Computed values

Crystal  Symmetry  Case  experimental value  Functional  Remark  Result
cinnabar-type HgSe  P3221  -  HgSe (F-43m): band gap 0.0 eV (zero-gap material)  M08-SO  -  computed VBM–CBM gap 3.01 eV
Al₂B₄N₃P₃  C222, No. 21  -  -  HSE  doubtful: it includes the strain energy of another functional's geometry  ΔHf -0.43 eV/atom
Mo₂CuNi  Pmm2, No. 25  cell parameters taken from Mo₂IrNi  -  r²SCAN  -  density of states N(E) averaged over approximately EF ± 0.2 eV 0.771 states/eV per atom; mean Fermi speed 3.187 10⁵ m/s; direction-averaged Drude plasma frequency 4.609 eV; direction-averaged ρλ 10.71 10⁻¹⁶ Ω m²
VMoN₂  Amm2, No. 38  -  -  r²SCAN  -  ΔHf -0.91 eV/atom
VRh  Cmmm, No. 65  -  -  DFT-LDA  -  ΔHf -0.41 eV/atom
LaNiBi  F4̄3m, No. 216  -  -  HISS+SOC  -  single-crystal elastic constant C44 28.71 GPa; VRH Poisson's ratio 0.275; polycrystalline longitudinal sound velocity 3.855 km s⁻¹; transverse sound velocity vt of the polycrystalline aggregate 2.148 km s⁻¹; Debye temperature from elastic constants 243.9 K
RuRh2  Immm  -  -  DFT-LDA  -  volume 13.2 Å^3/atom
TiCuZnAl  F4̄3m, No. 216  -  -  rev-vdW-DF2  -  volume 14.3 Å^3/atom
CuCNO  P6₃mc, No. 186  -  -  r2SCAN+D3(BJ)  -  electron band mass 0.64 m0
BeCdZn₂Se₄  Pmm2, No. 25  -  -  GGA-PBEsol  -  static dielectric constant 10.2
TiPdGe  F-43m  -  TiPdGe (P-62m): volume 15.52 Å³/atom (293 K, diffraction)  revPBE0  -  volume 17.3 Å^3/atom
Si₃GeSn₂  P3m1, No. 156  biaxial ε∥ = -0.75%, (0001) plane  -  DFT-LDA  -  density of states N(E) averaged over approximately EF ± 0.2 eV 0.018 states/eV per atom
CaMgZn₂Al  I4̄m2, No. 119  biaxial ε∥ = -1.5%, (001) plane  -  PET-OMat-S (machine-learned potential)  -  volume 20.7 Å^3/atom
Na₃AgAu₂F₆  C2/m, No. 12  -  -  GGA-PBEsol  -  volume 14.9 Å^3/atom
Cs₂PtF₂Br₂  Pmm2, No. 25  -  -  r²SCAN  -  electron band mass 1.25 m0
YPb₂SbO₆  C2/m, No. 12  strained +1.5% in shear between [001] and [010]  -  MACE-MPA-0 (machine-learned potential)  -  total energy per atom referenced to zero strain 0.606 meV/atom; shear stress 0.873 GPa